Computed values

DFT-PBEsol gives CaCdC2O6 (R-3, #148) a calculated smallest direct gap of 4.336 eV.
DFT (LDA) predicts that ordered Mg0.5Zn0.5O (P4/mmm, #123) (+1% uniaxial deformation along [100]) has a calculated smallest direct gap of 3.066 eV. Measurements on Mg0.5Zn0.5O (alloy, P63mc) find a band gap of 4.5 eV (film).